Simulation summary

Compound; Space group; Case; Functional; Remark; Result; observed
Eu2HgCd; Fm-3m; same cell size and shape as Eu2HgIn; DFT (PBEsol); doubtful; "electronic density of states near the Fermi level (within about 0.2 eV) 1.105 states/eV per atom; spin polarisation near the Fermi level 49.96 %"; -
WVN2; Pmm2; -; vdW-DF-cx; -; "electronic density of states near the Fermi level (within about 0.2 eV) 0.484 states/eV per atom; average vF 3.968 10⁵ m/s"; -
CaCu5-type LaCo5; P6/mmm; -; DFT-LDA; -; "electronic density of states near the Fermi level (within about 0.2 eV) 1.548 states/eV per atom; spin polarisation near the Fermi level -80.38 %; maximum site-projected spin moment 1.481 μ_B"; ordered moment = 1.6 μB (for Co, 293 K, time-of-flight neutron powder diffraction)
HfTiSe4; C2/m; (001) biaxial strain, ε = -0.75%; PBE+D3(BJ); -; "electronic density of states near the Fermi level (within about 0.2 eV) 0.210 states/eV per atom; strain energy Es 0.716 meV/atom; mean in-plane stress (negative in compression) -0.591 GPa"; -
WHfSTe3; P3m1; -; r²SCAN+rVV10; -; electronic density of states near the Fermi level (within about 0.2 eV) 0.258 states/eV per atom; -
Cu6SnGa; Pmm2; -; DFT (PBEsol); -; electronic density of states near the Fermi level (within about 0.2 eV) 0.281 states/eV per atom; -
ZrTaC2; R-3m; -; DFT (PBEsol); -; electronic density of states near the Fermi level (within about 0.2 eV) 0.248 states/eV per atom; -
PtCd2; Fm-3m; on the lattice of PtGa2; DFT (PBE); -; "electronic density of states near the Fermi level (within about 0.2 eV) 0.326 states/eV per atom; average vF 10.39 10⁵ m/s; shear modulus (VRH average) 3.74 GPa; aggregate Young's modulus Y (VRH) 11.17 GPa; elastic modulus C11 242.2 GPa; elastic modulus C12 212.7 GPa"; -
BaCuSnO4; I4mm; at 8 gigapascals; DFT (PBE); doubtful; electronic density of states near the Fermi level (within about 0.2 eV) 0.126 states/eV per atom; -
Ni2Cu3Al5; P4/mmm; -; DFT (PBEsol); -; electronic density of states near the Fermi level (within about 0.2 eV) 0.226 states/eV per atom; -
Sn2S3Se; -; two-dimensional (2D) nanosheet, same cell size and shape as W2S3Se; r2SCAN meta-GGA; -; electronic density of states near the Fermi level (within about 0.2 eV) 0.178 states/eV per atom; -
anti-rutile dititanium nitride; -; (001) biaxial strain, ε = +0.5%; SCAN; -; electronic density of states near the Fermi level (within about 0.2 eV) 0.465 states/eV per atom; -